Crystal & Space group & System & Functional & Average volume per atom [Å3/atom] & experiment \\
\hline
CdSiN2 & Pna21 & - & HSE06 & 11.8 & - \\
Na$_{3}$SbSe$_{3}$ & P2$_{1}$3 & - & r2SCAN+rVV10 & 25.4 & - \\
Cu$_{2}$SiO$_{3}$ & P2$_{1}$2$_{1}$2$_{1}$ & - & r2SCAN & 10.8 & - \\
CuTi$_{7}$(CO$_{3}$)$_{16}$ & P-1 & - & r2SCAN & 11.5 & - \\
Pm2Se3 & Pnma & - & r2SCAN & 26.4 & - \\
Hf$_{2}$Pd$_{2}$In & P4/mbm & - & r2SCAN & 18.9 & - \\
Ge$_{3}$TeSe$_{2}$ & P3m1 & - & r2SCAN+rVV10 & 24.2 & - \\
Y$_{12}$Sn$_{4}$SiS$_{28}$ & P1 & - & r2SCAN+rVV10 & 21.9 & - \\
Y7Zr8RuN16 & P-1 & - & r2SCAN & 12.9 & - \\
BaCaHgTe3 & Cmcm & - & r2SCAN+rVV10 & 34.0 & - \\
Ti$_{8}$AlC$_{4}$ & P6$_{3}$/mmc & - & r2SCAN & 13.4 & - \\
Hf$_{7}$SiO$_{16}$ & P1 & - & r2SCAN+rVV10 & 11.1 & - \\
In$_{4}$As$_{3}$N & P-43m & - & r2SCAN & 24.7 & - \\
Pr$_{3}$DyO$_{6}$ & R-3 & - & r2SCAN & 17.0 & - \\
Hf$_{3}$Si & Cmcm & spin-unpolarized & r2SCAN & 19.9 & - \\
Ag16Sn7IrTe8S16 & Fmm2 & - & r2SCAN+rVV10 & 26.3 & - \\
B2 PdCu & Pm-3m & - & r2SCAN & 13.2 & volume 13.34 Å³/atom (diffraction) \\
Al$_{2}$Te$_{3}$ & Cc & - & r2SCAN & 32.5 & - \\
Ti$_{3}$Tc$_{2}$Pd & P4/mmm & - & r2SCAN & 15.1 & - \\
Ag$_{8}$Mg$_{3}$Ga$_{4}$WF$_{28}$ & P1 & - & r2SCAN & 12.9 & - \\
Ti$_{2}$MoC$_{2}$ & C2/m & - & r2SCAN & 11.8 & - \\
MgTiPt2 & Fm-3m & - & r2SCAN & 15.6 & - \\
MnPSe$_{3}$ & C2/m & - & r2SCAN+rVV10 & 23.6 & - \\
Ag$_{2}$GeO$_{3}$ & P2$_{1}$2$_{1}$2$_{1}$ & - & r2SCAN & 14.3 & - \\
hcp Tl & - & spin-unpolarized & r2SCAN+rVV10 & 29.0 & Tl (P63/mmc): volume 28.57 Å³/atom (297 K, diffraction) \\
Cs2NaMoCl6 double perovskite & Fm-3m & - & r2SCAN+U+rVV10 & 27.9 & - \\
Au$_{8}$In$_{2}$Al & Immm & - & r2SCAN & 18.6 & - \\
Er$_{2}$FeGa$_{8}$ & P4/mmm & - & r2SCAN & 17.6 & - \\
Mo$_{2}$Zn$_{9}$Ga$_{3}$ & P-3m1 & - & r2SCAN+rVV10 & 15.6 & - \\
Sc$_{2}$In$_{2}$S & R-3m & - & r2SCAN & 22.6 & - \\
Y$_{2}$CuAl$_{8}$ & P4/mmm & - & r2SCAN & 18.2 & - \\
MnSc$_{7}$V$_{8}$O$_{32}$ & P1 & - & r2SCANh & 10.3 & - \\